First-principles data

Q: What does r2SCAN give for the Th-Pd-Tl compound Th4Pd15Tl [P4/mmm]?
A: The G-modulus is 57 GPa and the E is 151 GPa.

Task: estimate the r²SCAN+rVV10 result for yttrium rhodium oxide (YRhO3) [Pnma].
Answer: mass density 7.05 g/cm3, energy above the lowest-energy combination of other phases -54 meV atom⁻¹ and atomization energy per atom 6.24 eV atom⁻¹

Q: What does r2SCAN give for potassium magnesium tin telluride (K2MgSnTe4) [I-42m]?
A: The bulk modulus K is 19 GPa.

Task: estimate the r2SCAN result for yttrium iron carbide (Y2FeC4) [Ibam].
Answer: largest site-resolved magnetic moment 0.51 Bohr magnetons, volume magnetization μ0M 0.00 T, absolute value of the spin polarization at EF 0.00 % and energy of the lowest non-ferromagnetic order relative to the ferromagnetic state -5 meV per magnetic atom

Q: What does r2SCAN give for the (0 0 1) T2-phase Ta5GeB2 surface?
A: The H adsorption energy (r2SCAN) is -1.31 eV.

Task: estimate the r2SCAN result for the (1 1 1) surface of distrontium cerate (Sr2CeO4) [Pbam].
Answer: specific surface energy 0.9 J m-2

Task: estimate the HSE06 result for Cu2MgSiSeS3 [Cm].
Answer: net spin moment 0.0 μ_B/atom

Experimentally, W (bcc, Im-3m) has a mean surface energy of 2.8 J/m².
Task: estimate the r2SCAN result for the (1 0 0) beta-tungsten surface.
Answer: specific surface energy 3.6 J m-2

Task: estimate the RPBE result for the (0 0 1) Ti8CN2 surface [C2/m].
Answer: RPBE-calculated chlorine adsorption energy ΔE_Cl* -2.716 eV

Q: What does r²SCAN+rVV10 give for the Rh-Cu-Sn compound Rh2CuSn2 [Pmma]?
A: The mass density is 9.90 g/cm3, the energy above the lowest-energy combination of other phases is 29 meV atom⁻¹, the atomization energy per atom is 4.88 eV atom⁻¹ and the DOS(EF) is 0.44 per eV per atom.

Task: estimate the r2SCAN result for scandium technetium carbide (Sc2Tc2C3) [C2/m].
Answer: formation energy -0.5 eV atom⁻¹

Task: estimate the HSE06 result for ScSF [Pmmn].
Answer: calculated min. direct gap 3.37 eV

Q: What does r2SCAN give for BaCu2O2 [I41/amd]?
A: The r2SCAN high-frequency relative permittivity is 5.54.

Q: What does r2SCAN give for the Na-Au-Ga compound NaAu4Ga2 [P21/c]?
A: The G-modulus is 26 GPa and the E is 70 GPa.

Task: estimate the r²SCAN+rVV10 result for yttrium indium oxide (Y6In3O2) [I4/mmm].
Answer: net spin moment 0.0 μ_B/atom

Task: estimate the r²SCAN+U result for barium lanthanum manganese oxide (Ba16LaMn7O32) [C2/m].
Answer: mean atomic volume 15 Å^3/atom

Task: estimate the band alignment in G0W0 (on r²SCAN's bands) result for the (1 1 0) surface of magnesium indium oxide (MgIn2O4) [Imma].
Answer: quasiparticle ionisation energy (IE) from G_0W_0 7.48 eV, E_vac − E_CBM (G_0W_0) 3.92 eV, E_CBM − E(H⁺/H₂) at pH 7 (G0W0, vacuum energy scale) 0.11 eV, hole driving force for water oxidation (G0W0, pH 7) 2.23 eV and min(HER margin, OER margin) at pH = 7 (G0W0, lowest-energy facet) 0.11 eV

Q: What does r2SCAN give for the (11-23) surface of Ti2TaMo2 [R-3m]?
A: The specific surface energy is 2.7 J m-2.

Experimentally, BaSiF6 (R-3m) has a formation enthalpy of -2894 kJ/mol (298 K).
Q: What does HSE06 give for barium hexafluorosilicate (BaSiF6) [R-3m]?
A: The formation energy is -3.7 eV atom⁻¹.

Q: What does r2SCAN give for the (3 1 0) Heusler CeCu2In surface?
A: The specific surface energy is 1.2 J m-2.

Q: What does r2SCAN give for Mn4Fe3Al [P4/mmm]?
A: The mean atomic volume is 13 Å^3/atom.

Task: estimate the r²SCAN+rVV10 result for thallium scandium nitride (TlSc3N2) [P63/mmc].
Answer: mean atomic volume 15 Å^3/atom

Q: What does r2SCAN give for BaPd2In3 [Cmcm]?
A: The net spin moment is 0.0 μ_B/atom.

Task: estimate the r²SCAN+rVV10, against HSE06's band edges result for Cr on the Zn site in cadmium zinc telluride (Cd2ZnTe3) [Cc].
Answer: donor ionization energy ΔED from the conduction band edge 1.35 eV, acceptor level above the VBM 1.30 eV and deepest defect energy level (above the VBM or below the CBM, whichever is closer) 0.46 eV

Q: What does r2SCAN give for Sc5Sb4S [I4/m]?
A: The G-modulus is 46 GPa and the E is 114 GPa.

Q: What does r2SCAN give for Sc5In [Cmmm]?
A: The G-modulus is 40 GPa and the E is 99 GPa.

Task: estimate the r²SCAN+rVV10 result for the (10-10) surface of Zr-Ta-Ga compound Zr3Ta2Ga3 [P63/mcm].
Answer: specific surface energy 2.3 J m-2

Task: estimate the r2SCAN result for VNi15Al4 [P4/m].
Answer: transport spin polarisation Pt (negative for minority spin) 15 %, lowest plasma frequency ωp along any direction 2.32 eV, intraband plasma frequency maximised over crystal directions 2.76 eV, resistivity–mean free path product 20.1 10⁻¹⁶ Ω m², best-axis resistivity scaling figure of merit ρ0 × λ 15.7 10⁻¹⁶ Ω m² and ρλ along the worst axis 23.4 10⁻¹⁶ Ω m²

Experiment gives Ca (Fm-3m) a volume of 43.93 Å³/atom (298 K, diffraction).
Q: What does r2SCAN give for α-calcium?
A: The mean atomic volume is 43 Å^3/atom.

Task: estimate the r2SCAN result for Ca3Mo2O7 [Cmc21].
Answer: energy of the lowest non-altermagnetic order relative to the lowest altermagnetic order 0.0 meV per magnetic atom, average AM spin splitting 0.018 eV and maximum altermagnetic spin splitting 0.07 eV

Q: What does HSE06 give for Ne63Tl [Fm-3m]?
A: The calculated energy gap is 0.0 eV.

Q: What does r2SCAN give for TiCuIn [P63/mmc]?
A: The bulk modulus K is 112 GPa.